DFT results

We ran rVV10 on Ce3Ga3Ge2O10S3 [P-62c] and found that its lattice constant a is 10.229 Å and its lattice constant c is 7.457 Å.
We ran r2SCAN on GdRh2Si2 [I4/mmm] and found that its lattice constant a is 4.051 Å and its lattice constant c is 10.015 Å. In the lab, GdRh2Si2 (I4/mmm) shows a = 4.042, c = 9.986 Å (ThCr2Si2-type tetragonal, powder X-ray diffraction).
When Ba6Al4(B6O13)(B6O14)(BO3)2 [P-1] is calculated with r2SCANh, the lattice constant a is 7.012 Å, the lattice constant b is 13.905 Å, the lattice constant c is 14.727 Å, the cell angle α is 86.65 degrees, the cell angle β is 89.00 degrees and the cell angle γ is 83.51 degrees.
We ran r2SCAN+D4 on YbCd6 [I23] and found that its lattice constant a is 15.520 Å. In experiments on it, a = 15.638 Å (diffraction).
We ran vdW-DF3-opt2 on ThCr2Si2-type BaPd2As2 [I4/mmm] and found that its lattice constant a is 4.503 Å and its lattice constant c is 10.406 Å. In the lab, it shows a = 4.486, c = 10.315 Å (high-temperature form, ThCr2Si2 type).
We ran revTPSS on SrAuSi3 [I4mm] and found that its lattice constant a is 4.413 Å and its lattice constant c is 9.789 Å. Experimentally, it has a = 4.409, c = 9.947 Å.
We ran rev-vdW-DF2 on Ni2B (dinickel boride) [I4/mcm] and found that its lattice constant a is 4.952 Å and its lattice constant c is 4.253 Å. When it is measured, a = 4.98, c = 4.24 Å (CuAl2 type (C16)).
We ran vdW-DF-cx on alpha-manganous sulfate and found that its lattice constant a is 5.318 Å, its lattice constant b is 8.028 Å and its lattice constant c is 6.735 Å. Measurements on it find a = 5.267, b = 8.046, c = 6.848 Å (diffraction, on the paper's own axes).
When thortveitite-type dimanganese diphosphate is calculated with B3LYP, the lattice constant a is 6.701 Å, the lattice constant b is 8.646 Å, the lattice constant c is 4.603 Å and the cell angle β is 103.24 degrees. Experiment gives it a = 6.62, b = 8.578, c = 4.538 Å (powder, 296 K, X-ray diffraction, on the paper's own axes).
We ran PBE+D3 on ZrIrSn [P-62c] and found that its lattice constant a is 7.334 Å and its lattice constant c is 7.294 Å. As measured, it has a = 7.321, c = 7.322 Å (single crystal, single-crystal X-ray diffraction).
When RbBiGeS4 [P21/c] is calculated with r2SCAN+D3, the lattice constant a is 6.577 Å, the lattice constant b is 6.790 Å, the lattice constant c is 17.807 Å and the cell angle β is 108.27 degrees.
When BaCuSeF [P4/nmm] is calculated with r2SCAN+rVV10, the lattice constant a is 4.200 Å and the lattice constant c is 9.093 Å. Experiment gives it a = 4.239, c = 9.122 Å.
We ran rev-vdW-DF2 on Ba2In2Se5 [Pbca] and found that its lattice constant a is 12.292 Å, its lattice constant b is 13.672 Å and its lattice constant c is 13.193 Å. Measurements on Ba2In2Se5 (Pbca) find a = 12.225, b = 13.657, c = 13.182 Å (diffraction, on the paper's own axes).
We ran vdW-DF-cx on CeIn3 [Pm-3m] and found that its lattice constant a is 4.638 Å. Measurements on CeIn3 (Pm-3m) find a = 4.691 Å (diffraction).
When TaCl4 [C2/m] is calculated with LDA, the lattice constant a is 11.387 Å, the lattice constant b is 6.652 Å, the lattice constant c is 8.001 Å and the cell angle β is 131.92 degrees. Measurements on it find a = 11.898, b = 6.775, c = 8.145 Å (diffraction cell quoted from ICSD 402406, on the paper's own axes).
When sillenite-type bismuth silicon oxide is calculated with optB86b-vdW, the lattice constant a is 10.122 Å. When it is measured, a = 10.1 Å (cubic, single crystal).